Simulation summary

1. Pd3As2Se2 (space group #12), +5.4% shear strain between [010] and [001]: DFT (PBEsol) mean NN distance 2.489 Å, minimum first-shell coordination distance d_min of Pd 2.465 Å, largest Pd–ligand distance in the first coordination shell 3.210 Å
2. Hf2WPtSi4 (space group #6): PET-OMat-S (machine-learned potential) minimum optical phonon frequency ω_min at the Γ point (imaginary modes negative) 83.52 cm-1
3. CdMn3Se4 (space group #156), +2.4% biaxial strain in the (0001) plane: optB86b-vdW+U largest single-site spin moment (m_max) 4.604 μB
4. Gd2SeO (space group #166): DFT (PBEsol) calculated density 9.118 g/cm^3, mean NN distance 2.571 Å, lattice parameter a 3.679 Å, c-axis lattice parameter 19.09 Å, average of the 6 shortest interatomic distances from the O site 2.476 Å
5. BaGeMoO6 (space group #149): PET-MAD-S 1.6 (machine-learned potential) minimum optical phonon frequency ω_min at the Γ point (imaginary modes negative) 34.89 cm-1
6. ZnIn2Se4 (space group I-4): HSE06+D3(BJ) calculated energy band gap 1.92 eV [experiment: band gap = 1.82 eV (defect chalcopyrite, photoelectric)]
7. PdSn (space group #194): DFT (PBEsol) (remark: without LO-TO splitting) highest phonon wavenumber at q = 0 (without LO–TO splitting) 221 cm-1
8. Fe3Ni2 (space group #123): DFT (PBE) N(E) within ~0.2 eV of EF 0.683 states/eV per atom, spin polarization near the Fermi level -37.37 %, largest single-site spin moment (m_max) 2.634 μB [experiment: Fe0.6Ni0.4 (alloy, Fm-3m): ordered moment = 2.44 μB (polycrystal, for Fe, 298 K, disordered, neutron scattering)]
9. Al (space group #166): DFT (r2SCAN) calculated density 1.920 g/cm^3, mean NN distance 2.608 Å, lattice parameter a 7.091 Å, c-axis lattice parameter 19.29 Å, Al-site bond distance averaged over the first neighbor shell 2.687 Å [experiment: Al (fcc, Fm-3m): density = 2.7 g/cm³]
10. wurtzite HgTe (space group P63mc), +1.5% biaxial strain in the (11-20) plane: PET-MAD-S 1.6+D3(BJ) (machine-learned potential) strain energy Es 3.131 meV per atom, average in-plane stress (tensile positive) 0.897 GPa
11. GaB2N2P (space group Cm): rVV10 (remark: doubtful) electron effective mass 0.46 mₑ
12. ordered W0.5Mo0.5O3 (space group #38), +1% biaxial strain in the (001) plane: revPBE strain energy Es 2.361 meV per atom, average in-plane stress (tensile positive) 2.551 GPa
13. VAl3O6 (space group #146), -3% biaxial strain in the (0001) plane: rSCAN calculated energy band gap 0.79 eV
14. ScSr2TaO6 (space group #25), +1.5% uniaxial strain along [100]: hybrid DFT (HSE06) calculated energy band gap 2.74 eV
15. Sr2HfZrO6 (space group Pmna): HSE06@PBE calculated Eg (direct) 5.643 eV
16. GaAlNP (space group P3m1): DFT (PBEsol) (remark: doubtful) Hill-averaged shear modulus GH 54.87 GPa, Hill-averaged Young's modulus 141.1 GPa, single-crystal elastic constant C11 170.4 GPa, single-crystal elastic constant C12 75.20 GPa, single-crystal elastic constant C13 60.52 GPa, single-crystal elastic constant C33 268.2 GPa
17. rock-salt ZrC (space group Fm-3m): WC N(E) within ~0.2 eV of EF 0.153 states/eV per atom, average vF 5.593 10⁵ m/s
18. InAs (space group #194): DFT (PBEsol) N(E) within ~0.2 eV of EF 0.431 states/eV per atom, average vF 7.503 10⁵ m/s
19. LuVIn (space group #42): DFT (PBE) N(E) within ~0.4 eV of EF 0.672 states/eV per atom, largest single-site spin moment (m_max) 2.135 μB
20. Cs2CoSe2 (space group #72), +1.6% biaxial strain in the (100) plane: DFT (r2SCAN) (remark: not the ground state) largest single-site spin moment (m_max) 2.313 μB
21. tetragonal WSi2 (space group I4/mmm), +2.4% uniaxial strain along [110]: PET-OMAD-S (machine-learned potential) (remark: without LO-TO splitting) highest phonon wavenumber at q = 0 (without LO–TO splitting) 428 cm-1 [experiment: WSi2 (I4/mmm): highest zone-centre phonon = 450 cm⁻¹ (film, Raman scattering)]
22. ordered Hf0.5Zr0.5GeO4 (space group #119), -4.5% biaxial strain in the (001) plane: DFT (PBEsol) (remark: without LO-TO splitting) highest phonon wavenumber at q = 0 (without LO–TO splitting) 975 cm-1
23. MoS2, 2D sheet, +1.5% biaxial strain in its plane: DFT-LDA electron effective mass 0.41 mₑ
24. TiNbSi4 (space group #38): DFT-LDA calculated density 4.995 g/cm^3, mean NN distance 2.486 Å, lattice parameter a 3.555 Å, b-axis length 3.500 Å, c-axis lattice parameter 13.52 Å, average of the 10 shortest interatomic distances from the Nb site 2.682 Å
25. Na6SnWO8 (space group P2): PBE0@PBE calculated Eg (direct) 5.227 eV
26. ZnSnSeTe (space group R3m): DFT (PBE) electron effective mass 0.11 mₑ
27. ordered Sn0.125Ge0.75Si0.125 (space group #156): PW91 N(E) within ~0.2 eV of EF 0.049 states/eV per atom
28. cubic BaTiO3 (space group #221): DFT-LDA mean high-frequency relative permittivity 6.807, static refractive index n(0) averaged over directions 2.609, birefringence (ne − no) 0.000 [experiment: refractive index = 2.4 (cubic, single crystal, approximate, above Curie point, interferometry); BaTiO3 (P4mm): electronic permittivity = 5.4; BaTiO3 (tetragonal, P4mm): size of the birefringence = 0.055 (single crystal, 298 K, negative, n_c - n_a = -0.055)]
29. V6AuSi (space group #200): DFT (PBE) magnetization M 0.25 μB per atom
30. TaNbO5 (space group #10), -1% biaxial strain in the (100) plane: DFT (PBEsol) lattice parameter a 5.679 Å, b-axis length 3.523 Å, c-axis lattice parameter 11.86 Å, calculated density 4.951 g/cm^3, mean NN distance 1.856 Å, minimum first-shell coordination distance d_min of Ta 1.817 Å
31. B2 NiAl (space group #221), -0.5% biaxial strain in the (001) plane: DFT (PBE) calculated density 5.888 g/cm^3, mean NN distance 2.504 Å, minimum first-shell coordination distance d_min of Al 2.504 Å, largest Al–ligand distance in the first coordination shell 2.504 Å, ε⊥ (normal to the (001) plane) 0.795 % [experiment: unstrained NiAl (Pm-3m): density = 5.9 g/cm³ (298 K)]
32. WMoS2Se2 (space group P3m1): PBE+D3(BJ) lattice parameter a 3.212 Å, c-axis lattice parameter 12.40 Å, calculated density 7.522 g/cm^3, mean NN distance 2.448 Å